Simulation summary

NbWS$_4$ (space group Cm) | GFN1-xTB (tight binding) | density of electronic states g(E) within roughly 0.2 eV on either side of the Fermi level: 0.720 states/eV per atom
HfTiGe$_2$Si$_2$ (space group C2), biaxially strained by +2.4% in the (001) plane, cell otherwise fixed | DFT (PBEsol) | density of electronic states g(E) within roughly 0.2 eV on either side of the Fermi level: 0.351 states/eV per atom | ΔE vs. the undeformed cell: 16.39 meV atom⁻¹ | mean biaxial stress (tension positive): 6.705 GPa
Sc2In (space group P63/mmc) | vdW-DF-cx | density of electronic states g(E) within roughly 0.2 eV on either side of the Fermi level: 1.345 states/eV per atom
Mo2ReS6, 2D slab | BLYP | density of electronic states g(E) within roughly 0.2 eV on either side of the Fermi level: 0.431 states/eV per atom
Al (space group Fm-3m), at 8 GPa | DFT (PBEsol) | density of electronic states g(E) within roughly 0.2 eV on either side of the Fermi level: 0.365 states/eV per atom | mean magnitude of the group velocity on the Fermi surface: 14.71 10⁵ m/s | unscreened plasma energy averaged over polarisation directions: 12.41 eV | orientationally averaged ρλ figure of merit: 5.038 10⁻¹⁶ Ω m² [measured: Al (Fm-3m) at ambient pressure: plasma energy = 15.1 eV (Drude plasma energy), product of resistivity and mean free path = 7.6 10⁻¹⁶ Ω m² (single crystal, by Fuchs' model, residual resistivity against thickness)]
ordered VSn$_{0.5}$Ge$_{0.5}$ (space group Pmmm), pressurized to 12 GPa | DFT (PBEsol) | density of electronic states g(E) within roughly 0.2 eV on either side of the Fermi level: 0.782 states/eV per atom | mean magnitude of the group velocity on the Fermi surface: 3.802 10⁵ m/s
NbW5 (space group Cmmm) | rVV10 | density of electronic states g(E) within roughly 0.2 eV on either side of the Fermi level: 0.411 states/eV per atom
HfMoN2 (space group Pnnm) | DFT (PBE) | density of electronic states g(E) within roughly 0.2 eV on either side of the Fermi level: 0.429 states/eV per atom
Ga$_4$N$_3$As (space group Pmm2), applied [010]–[100] shear of +2.25% | DFT-LDA | density of electronic states g(E) within roughly 0.2 eV on either side of the Fermi level: 0.088 states/eV per atom
Mo$_2$CoNiSi$_2$ (space group R-3m), +1.5% strain along [11-20], no Poisson relaxation | optB88-vdW | density of electronic states g(E) within roughly 0.2 eV on either side of the Fermi level: 0.643 states/eV per atom
MgGe$_2$SnO$_5$ (space group P3m1) | rev-vdW-DF2 (remark: doubtful) | density of electronic states g(E) within roughly 0.2 eV on either side of the Fermi level: 0.071 states/eV per atom
TiPbS$_2$Se$_2$ (space group P3m1) | r2SCAN+rVV10 | density of electronic states g(E) within roughly 0.2 eV on either side of the Fermi level: 0.201 states/eV per atom
AlB2-type YB$_2$ | DFT (PBEsol) | density of electronic states g(E) within roughly 0.2 eV on either side of the Fermi level: 0.330 states/eV per atom | mean magnitude of the group velocity on the Fermi surface: 6.014 10⁵ m/s
rock-salt TiN, -3.6% axial strain in the [111] direction | WC | density of electronic states g(E) within roughly 0.2 eV on either side of the Fermi level: 0.412 states/eV per atom | mean magnitude of the group velocity on the Fermi surface: 7.079 10⁵ m/s
VPtSSe$_3$ (space group P3m1), biaxially strained by +1.6% in the (0001) plane, cell otherwise fixed | DFT-LDA | density of electronic states g(E) within roughly 0.2 eV on either side of the Fermi level: 0.435 states/eV per atom | electron spin polarization in an energy window around E$_F$: 77.13 % | highest spin magnetic moment among all atomic sites: 1.334 μB
ZrNbTa$_2$Si$_4$ (space group Pmmm) | DFT (PBE) | density of electronic states g(E) within roughly 0.2 eV on either side of the Fermi level: 0.429 states/eV per atom
Cd$_7$Sn (space group P4/mmm), applied [001]–[100] shear of +1.5% | DFT-LDA | density of electronic states g(E) within roughly 0.2 eV on either side of the Fermi level: 0.333 states/eV per atom | shear stress: -0.123 GPa
BaSnSbCl (space group Amm2), in the PbSnSbCl lattice | DFT (PBEsol) | density of electronic states g(E) within roughly 0.2 eV on either side of the Fermi level: 0.281 states/eV per atom | mean magnitude of the group velocity on the Fermi surface: 7.139 10⁵ m/s
NaMoSO (space group R3m), biaxially strained by +2% in the (0001) plane, cell otherwise fixed | DFT (PBEsol) | density of electronic states g(E) within roughly 0.2 eV on either side of the Fermi level: 0.423 states/eV per atom | mean magnitude of the group velocity on the Fermi surface: 4.418 10⁵ m/s | ΔE vs. the undeformed cell: 8.332 meV atom⁻¹ | mean biaxial stress (tension positive): 4.819 GPa
θ-TaN (space group P-6m2), biaxially strained by +3% in the (0001) plane, cell otherwise fixed | DFT-LDA | density of electronic states g(E) within roughly 0.2 eV on either side of the Fermi level: 0.044 states/eV per atom | ΔE vs. the undeformed cell: 50.23 meV atom⁻¹ | mean biaxial stress (tension positive): 24.15 GPa
B27-TiB, biaxially strained by +1.6% in the (001) plane, cell otherwise fixed | DFT (PBEsol) | density of electronic states g(E) within roughly 0.2 eV on either side of the Fermi level: 0.511 states/eV per atom | ΔE vs. the undeformed cell: 8.027 meV atom⁻¹ | mean biaxial stress (tension positive): 8.745 GPa
Ti$_2$PtNiSi$_4$ (space group Pm), -0.5% equibiaxial strain in (010) | PW91 | density of electronic states g(E) within roughly 0.2 eV on either side of the Fermi level: 0.602 states/eV per atom
La$_2$TiFeO$_6$ (space group Fm-3m) | DFT-LDA | density of electronic states g(E) within roughly 0.2 eV on either side of the Fermi level: 0.355 states/eV per atom | electron spin polarization in an energy window around E$_F$: -57.55 % | highest spin magnetic moment among all atomic sites: 3.398 μB
Ta2NbCN2 (space group Pm) | MS2 | density of electronic states g(E) within roughly 0.2 eV on either side of the Fermi level: 0.218 states/eV per atom
Cd$_3$PBi (space group Pmm2) | DFT (PBEsol) | density of electronic states g(E) within roughly 0.2 eV on either side of the Fermi level: 0.243 states/eV per atom
GaB3N3Sb (space group Pmm2), at 2 GPa | DFT-LDA | density of electronic states g(E) within roughly 0.2 eV on either side of the Fermi level: 0.112 states/eV per atom
BiFe2O6Ti (space group R3, #146) | LAK | density of electronic states g(E) within roughly 0.2 eV on either side of the Fermi level: 0.710 states/eV per atom | highest spin magnetic moment among all atomic sites: 3.853 μB
L12 Au$_3$Ni | DFT (PBEsol) (remark: doubtful) | density of electronic states g(E) within roughly 0.2 eV on either side of the Fermi level: 0.581 states/eV per atom
SiC (space group I-4m2), -2% biaxial strain in the (001) plane | DFT (PBEsol) | density of electronic states g(E) within roughly 0.2 eV on either side of the Fermi level: 0.175 states/eV per atom | mean biaxial stress (tension positive): -5.901 GPa
ordered CdSe$_{0.5}$Te$_{0.5}$ (space group R-3m) | BLYP | density of electronic states g(E) within roughly 0.2 eV on either side of the Fermi level: 0.346 states/eV per atom | mean magnitude of the group velocity on the Fermi surface: 3.870 10⁵ m/s
ReSSe, freestanding sheet | DFT (PBEsol) | density of electronic states g(E) within roughly 0.2 eV on either side of the Fermi level: 0.546 states/eV per atom | average in-plane Young's modulus Y$_{2D}$: 126.9 N/m
ScTaMo$_2$ (space group P2/m), +1% equibiaxial strain in (001) | DFT-LDA | density of electronic states g(E) within roughly 0.2 eV on either side of the Fermi level: 1.014 states/eV per atom | mean magnitude of the group velocity on the Fermi surface: 4.007 10⁵ m/s